Computed values

MgCdCu₄O₆ (space group Pmm2) was studied in DFT (r2SCAN), where its ΔEf equals -1.16 eV atom⁻¹.
Within DFT (r2SCAN), Sb₄SSe₅ (space group C2/m) (-3.6% biaxial strain in the (001) plane, other dimensions held) is found to have an average nearest-neighbor distance ⟨dNN⟩ of 2.650 Å, a shortest Se–neighbor distance in the first coordination shell of 2.580 Å and a distance from selenium to the furthest atom in its first coordination sphere of 3.301 Å.
W₂MnPtNi₂ (space group P4mm) was studied in DFT-PBEsol (remark: not the ground state), where its net magnetic moment μ equals 0.39 μB/atom.
Within PET-OMat-S (machine-learned potential), HfTiSe4 (space group Cm) (remark: doubtful: it includes the strain energy of another functional's geometry) is found to have an energy relative to the ordered C2/m structure of 0.793 meV/atom.
Within DFT (r2SCAN), Sr2Pt3AuGa4 (space group P-4m2) (+2% biaxial strain in the (001) plane) is found to have a density of states N(E) averaged over approximately EF ± 0.2 eV of 0.450 states/eV per atom, a strain energy of 2.908 meV/atom and a mean in-plane stress σ∥ (positive = tensile) of 1.189 GPa.
Within BLYP, BaPd₂As₂ (space group C2/m) (at 3 GPa) is found to have a calculated bandgap of 0.00 eV. In the lab, BaPd2As2 (P4/mmm) at ambient pressure shows a band gap of 0 eV (a metal, no gap).
Within BEEF-vdW, Sr4Hf3TiO11 (space group Pm) (remark: doubtful: it includes the strain energy of another functional's geometry) is found to have a ΔEf of -3.24 eV atom⁻¹.
Na₆CrFeSi₂C₂O₁₄ (space group Pm) (+1.5% shear strain between [010] and [100]) was studied in PBEsol+DMFT (remark: not the ground state), where its maximum long-time d-shell magnetic moment in the paramagnetic phase equals 4.752 μ_B and its max. d-shell μ_inst equals 4.775 μ_B.